According to HSE06+D3, LaFCl2 (R3m) (+1.5% uniaxial strain along [1-100]) has a lattice constant a of 4.200 Å, a density of 3.846 g/cm³, a mean distance to the nearest neighbour of 2.686 Å, a shortest distance from Cl to its first shell of neighbours of 2.970 Å and a longest distance from Cl to its first shell of neighbours of 3.024 Å.
According to DFT (r2SCAN), RuPdNi2B2 (Fmm2) (-1.6% biaxial strain in the (010) plane) has a lattice constant a of 4.419 Å, a lattice constant b of 7.447 Å, a lattice constant c of 7.238 Å, a density of 9.662 g/cm³, a mean distance to the nearest neighbour of 2.191 Å and a shortest distance from Pd to its first shell of neighbours of 2.268 Å.
At the r²SCAN+D3(BJ) level, Ge3Cl8 (F-43c) (at 2 GPa) shows a lattice constant a of 16.58 Å, a density of 2.922 g/cm³, a mean distance to the nearest neighbour of 2.129 Å, a shortest distance from Ge to its first shell of neighbours of 2.101 Å, a longest distance from Ge to its first shell of neighbours of 2.399 Å and a change in volume of -13.04 %.
According to DFT (r2SCAN), HfInS2 (R-3m) has a lattice constant a of 3.553 Å, a lattice constant c of 26.89 Å, a density of 6.056 g/cm³ and a mean distance to the nearest neighbour of 2.649 Å.
At the DFT (r2SCAN) level, PbMgSe2 (C2/m) shows a lattice constant a of 13.63 Å, a lattice constant b of 4.106 Å, a lattice constant c of 7.296 Å, a density of 6.448 g/cm³ and a mean distance to the nearest neighbour of 2.847 Å.
According to DFT (PBEsol), CoNi3Cu4 (P-4m2) has a lattice constant a of 3.530 Å, a lattice constant c of 6.954 Å, a density of 9.373 g/cm³ and a mean distance to the nearest neighbour of 2.466 Å.
According to DFT (PBEsol), FeCo2Ni9 (P4/mmm) has a lattice constant a of 3.468 Å, a lattice constant c of 10.41 Å, a density of 9.305 g/cm³, a mean distance to the nearest neighbour of 2.448 Å, a shortest distance from Co to its first shell of neighbours of 2.443 Å and a longest distance from Co to its first shell of neighbours of 2.456 Å.
According to DFT (r2SCAN), Ru2CuAl6 (C2/m) (at 5 GPa) has a lattice constant a of 8.874 Å, a lattice constant b of 3.105 Å, a lattice constant c of 9.320 Å, a density of 5.898 g/cm³, a mean distance to the nearest neighbour of 2.550 Å and a shortest distance from Ru to its first shell of neighbours of 2.553 Å.
At the DFT (r2SCAN) level, Ag7Pb3 (C2/m) shows a lattice constant a of 15.81 Å, a lattice constant b of 4.331 Å, a lattice constant c of 6.236 Å, a density of 10.99 g/cm³, a mean distance to the nearest neighbour of 2.989 Å and a β of the conventional cell of 103.0 °.
As measured, Pu4CeCo3 (I4/mcm) has a = 10.73, c = 5.383 Å (diffraction). According to DFT (PBEsol), Pu4CeCo3 (I4/mcm) (remark: doubtful) has a lattice constant a of 10.28 Å, a lattice constant c of 5.595 Å, a density of 14.54 g/cm³ and a mean distance to the nearest neighbour of 2.678 Å.
At the DFT (r2SCAN) level, Ni2Co3RuSi4 (P2/m) shows a lattice constant a of 4.988 Å, a lattice constant b of 3.687 Å, a lattice constant c of 6.475 Å, a density of 7.080 g/cm³ and a mean distance to the nearest neighbour of 2.311 Å.
According to DFT (r2SCAN), Ag12In3Au (Fmm2) has a lattice constant a of 9.608 Å, a lattice constant b of 11.88 Å, a lattice constant c of 10.12 Å, a density of 10.55 g/cm³ and a mean distance to the nearest neighbour of 2.919 Å.
Experiment gives unstrained Sr2MoO4 (K2MgF4 type, I4/mmm) a = 3.92, c = 12.84 Å. At the DFT (r2SCAN) level, layered perovskite Sr2MoO4 (+1% uniaxial strain along [001]) shows a lattice constant a of 3.890 Å, a lattice constant c of 13.09 Å, a density of 5.619 g/cm³, a mean distance to the nearest neighbour of 2.145 Å, a shortest distance from Mo to its first shell of neighbours of 1.945 Å and a longest distance from Mo to its first shell of neighbours of 2.129 Å.
At the DFT (PBEsol) level, D019 Fe3Ga (-1% biaxial strain in the (0001) plane) shows a lattice constant a of 5.043 Å, a lattice constant c of 4.136 Å, a density of 8.652 g/cm³, a mean distance to the nearest neighbour of 2.450 Å, a shortest distance from Ga to its first shell of neighbours of 2.522 Å and a longest distance from Ga to its first shell of neighbours of 2.561 Å.
At the hybrid DFT (HSE06) level, rubidium lead trichloride (R-3c) shows a lattice constant a of 7.977 Å, a lattice constant c of 18.99 Å, a density of 3.798 g/cm³, a mean distance to the nearest neighbour of 2.962 Å and a shortest distance from Pb to another atom of 2.879 Å.
Experimentally, C4H11NO2 (P21/c) has a = 6.086 Å (single crystal, 200 K, single-crystal X-ray diffraction, on the paper's own axes). At the r²SCAN+D3(BJ) level, C4H11NO2 (P2_1/c) (remark: doubtful: two programs disagree under rVV10) shows a lattice constant a of 5.959 Å and a lattice constant b of 10.58 Å.
At the HSE06+D3 level, C4H16B5NO11 (P1) (+0.75% biaxial strain in the (001) plane) shows a lattice constant a of 8.963 Å, a lattice constant b of 9.437 Å, a lattice constant c of 9.634 Å, a density of 1.491 g/cm³, a mean distance to the nearest neighbour of 1.150 Å and a shortest distance from B to its first shell of neighbours of 1.352 Å.
According to hybrid DFT (HSE06), Ag2Al2S3Te (C2) (+0.8% uniaxial strain along [001]) has a lattice constant a of 12.04 Å, a lattice constant b of 5.808 Å, a lattice constant c of 6.076 Å, a density of 4.356 g/cm³, a mean distance to the nearest neighbour of 2.383 Å and a shortest distance from Al to its first shell of neighbours of 2.265 Å.
In experiments on LaF3 (P63/mmc), a = 4.148, c = 7.354 Å (diffraction). In experiments on LaF3 (P-3c1), the density is 5.94 g/cm³ (given as specific gravity). According to hybrid DFT (HSE06), lanthanum fluoride (P6_3/mmc) has a lattice constant a of 4.157 Å, a lattice constant c of 7.342 Å, a density of 5.920 g/cm³ and a mean distance to the nearest neighbour of 2.409 Å.
At the DFT (PBEsol) level, Ba2BiTaO6 (Pmm2) (-3% uniaxial strain along [010]) shows a lattice constant a of 4.027 Å, a lattice constant b of 7.722 Å, a lattice constant c of 5.554 Å, a density of 7.312 g/cm³, a mean distance to the nearest neighbour of 2.128 Å and a shortest distance from Bi to its first shell of neighbours of 2.217 Å.
At the DFT (r2SCAN) level, HfMoN2 (P-6m2) (at 4 GPa) shows a lattice constant a of 3.141 Å, a lattice constant c of 10.19 Å, a density of 11.53 g/cm³, a mean distance to the nearest neighbour of 2.183 Å, a shortest distance from Mo to its first shell of neighbours of 2.195 Å and a longest distance from Mo to its first shell of neighbours of 2.227 Å.
At the r²SCAN+D3(BJ) level, OF2 (Pnma) (at 8 GPa) (remark: doubtful) shows a lattice constant a of 9.020 Å, a lattice constant b of 2.755 Å, a lattice constant c of 4.805 Å, a density of 3.003 g/cm³, a mean distance to the nearest neighbour of 1.411 Å and a shortest distance from O to its first shell of neighbours of 1.410 Å.
At the DFT (r2SCAN) level, La4PTe3 (Cmmm) shows a lattice constant a of 9.151 Å, a lattice constant b of 12.80 Å, a lattice constant c of 4.467 Å, a density of 6.154 g/cm³, a mean distance to the nearest neighbour of 3.095 Å and a shortest distance from La to another atom of 2.977 Å.
In experiments on ReSTe (F-43m), a = 10.044 Å (296 K, diffraction). At the DFT (r2SCAN) level, ReSTe (F-43m) shows a lattice constant a of 10.14 Å, a density of 8.825 g/cm³ and a mean distance to the nearest neighbour of 2.494 Å.
Experimentally, unstrained La2Fe2O3S2 (anti-Sr2MnO2Mn2Sb2 type, tetragonal, I4/mmm) has a = 4.044, c = 17.879 Å (300 K, powder X-ray diffraction). At the DFT (r2SCAN) level, La2Fe2O3S2 (I4/mmm) (+1.2% uniaxial strain along [110]) shows a lattice constant a of 4.043 Å, a lattice constant c of 17.90 Å, a density of 5.692 g/cm³, a mean distance to the nearest neighbour of 2.307 Å, a shortest distance from O to its first shell of neighbours of 2.022 Å and a longest distance from O to its first shell of neighbours of 2.369 Å.
In the lab, VSe2 (octahedral coordination, P-3m1) at ambient pressure shows a = 3.359, c = 6.108 Å. According to rVV10, 1T-vanadium diselenide (P-3m1) (at 1.5 GPa) has a lattice constant a of 3.390 Å, a lattice constant c of 6.050 Å, a density of 5.761 g/cm³, a mean distance to the nearest neighbour of 2.509 Å, a shortest distance from V to its first shell of neighbours of 2.509 Å and a longest distance from V to its first shell of neighbours of 2.509 Å.
At the DFT (r2SCAN) level, TiAgAl3 (P3m1) shows a lattice constant a of 4.336 Å, a lattice constant c of 5.534 Å, a density of 4.362 g/cm³ and a mean distance to the nearest neighbour of 2.630 Å.
At the DFT (r2SCAN) level, Au4Ga3Bi3 (P3m1) shows a lattice constant a of 4.453 Å, a lattice constant c of 13.68 Å, a density of 11.48 g/cm³, a mean distance to the nearest neighbour of 2.732 Å, a shortest distance from Bi to its first shell of neighbours of 2.856 Å and a longest distance from Bi to its first shell of neighbours of 3.031 Å.
At the DFT (PBEsol) level, CuBi2S3F (P2_1/m) shows a lattice constant a of 7.330 Å, a lattice constant b of 3.890 Å, a lattice constant c of 10.03 Å, a density of 7.234 g/cm³, a mean distance to the nearest neighbour of 2.446 Å and a β of the conventional cell of 106.7 °.
According to DFT (r2SCAN), In2AlAs2Sb (P-3m1) (-1% biaxial strain in the (0001) plane) has a lattice constant a of 3.905 Å, a lattice constant c of 10.35 Å, a density of 6.419 g/cm³, a mean distance to the nearest neighbour of 2.780 Å, a shortest distance from Al to its first shell of neighbours of 2.666 Å and a longest distance from Al to its first shell of neighbours of 2.666 Å.
At the DFT (r2SCAN) level, PdPt2Si4 (R-3m) (-2.4% biaxial strain in the (0001) plane) shows a lattice constant a of 3.763 Å, a lattice constant c of 26.40 Å, a density of 9.368 g/cm³, a mean distance to the nearest neighbour of 2.457 Å, a shortest distance from Si to its first shell of neighbours of 2.387 Å and a longest distance from Si to its first shell of neighbours of 2.623 Å.
According to PBE+U, Sr4TlV3O12 (I4/mmm) has a lattice constant a of 7.988 Å and a lattice constant c of 8.108 Å.